At the r²SCAN level, CsYZnSe3 (Cmcm) shows an a-axis length of 4.157 Å, a lattice parameter b of 16.058 Å and a unit-cell parameter c of 10.980 Å. In the lab, it shows a = 4.141, b = 15.815, c = 10.928 Å (153 K, diffraction, on the paper's own axes).